Calculated properties

When He at an interstitial site in V3W3Si2 [#155] is calculated with r2SCAN, the E_b of one added He atom is -4.27 eV, the relaxation volume Ω_rel of an interstitial helium atom is 5.4 Å^3 and the M_tot(host cell + one He atom) − M_tot(host cell) is 0.00 μB.
We ran PBE-D3 on Cd ZIF with 2-Cl linkers containing Br at the 4,5-positions and found that its refraction index is 1.499, its static dielectric constant (k value) is 2.63 and its maximum cavity diameter is 8.86 angstrom.
When K3LaV2O8 [C2/m] is calculated with r2SCAN, the mean atomic volume is 17 Å3/atom.
When YbNiAl [#189] is calculated with r2SCAN, the density is 8.18 g/cm3, the signed distance to the hull of all other phases (positive above) is 33 meV/atom, the cohesive energy is 3.90 eV/atom and the N(E_F) is 1.10 per eV per atom.
When anti-PbCl2-type Cs2S is calculated with r2SCAN+rVV10, the density is 4.23 g/cm3, the signed distance to the hull of all other phases (positive above) is -170 meV/atom and the cohesive energy is 2.82 eV/atom. When Cs2S (Pnma) is measured, the density is 4.19 g/cm³ (direct density measurement) and the cohesive energy is 2.74 eV per atom (heats of formation).
When Ca(OH)2 [#62] is calculated with r2SCAN, the net spin moment is 0.0 μB per atom.
When the (001) surface of LuCo2Si2 [I4/mmm] is calculated with r2SCAN (remark: on the Lu side of (001), nearest to Lu), the DFT-r2SCAN energy of side-by-side NH3 dissociation products is -1.61 eV.
When DyRu2Si2 [#139] is calculated with r2SCAN (remark: 4f moments left out), the net spin moment is 0.0 μB per atom.
When AgTaS3 [#63] is calculated with r2SCAN, the density is 6.86 g/cm3, the signed distance to the hull of all other phases (positive above) is 0 meV/atom and the cohesive energy is 4.74 eV/atom. Experimentally, AgTaS3 (phase not stated) has a density of 6.82 g/cm³ (orthorhombic, layered).
We ran r2SCAN on K3NaMo2O8 [#15] and found that its ΔH_f is -2.3 eV/atom.
We ran r2SCAN+rVV10 on RbCoS2 [#166] and found that its ΔH_f is -0.8 eV/atom.
We ran r2SCAN+rVV10 on SnRu2Mo4Se8 [#2] and found that its net spin moment is 0.0 μB per atom.
We ran r2SCAN on ScPtB4 [#65] and found that its mean atomic volume is 10 Å3/atom.
We ran PET-MAD, on a structure that it relaxed and DFT didn't on the (110) surface of Y3Cu4Sn4 [#71] and found that its ΔE_ads of H* (MLFF energy, MLFF-optimised geometry) is -0.07 eV.
We ran HSE06 configuration-coordinate curves on strontium in Ga18In18N36 of thickness 5 nm and found that its capture barrier for electrons is 0.0529 eV.
We ran a hybrid's calculation of manganese's light (HSE06 ΔSCF on r2SCAN+U's structure, scaled to measurement) on β-Zn2P2O7 [C2/m] and found that its Mn²⁺ emission energy is 1.75 eV.
We ran r2SCAN+rVV10 on Cu4HfTe4 [#215] and found that its mean atomic volume is 24 Å3/atom.
When HfO2: monoclinic HfO2 with 4 O added, structure 58ce1d is calculated with PBEsol, the relative energy (starting structure = 0) is 0.10 eV.
When the (101) surface of KH4F5 [#125] is calculated with r2SCAN+rVV10, the surface energy per unit area is 0.2 J/m2.
We ran r2SCAN on ZrRuP [Pnma] and found that its density is 8.10 g/cm3, its signed distance to the hull of all other phases (positive above) is -140 meV/atom, its cohesive energy is 6.34 eV/atom and its N(E_F) is 0.60 per eV per atom.
We ran PBEsol on Mg2Zr [I4/mmm] and found that its net spin moment is 0.0 μB per atom.
When RbScS2 [#166] is calculated with r2SCAN+rVV10, the calculated band-gap energy is 2.1 eV.
We ran HSE06 defect energies in mass action on 4H-SiC, doped with 10^17.8 cm⁻³ Al, grown at 1200 °C with anion share 1 and 10^−1 bar of hydrogen, annealed at 1200 °C (remark: hydrogen from H2 or its compound with the anion, whichever gives it the lower chemical potential; an upper limit) and found that its log10 of the compensating charge density in e/cm³ is 12.
We ran r2SCAN on the (100) surface of ErPt2Si2 [#139] and found that its electron work function is 4.4 eV.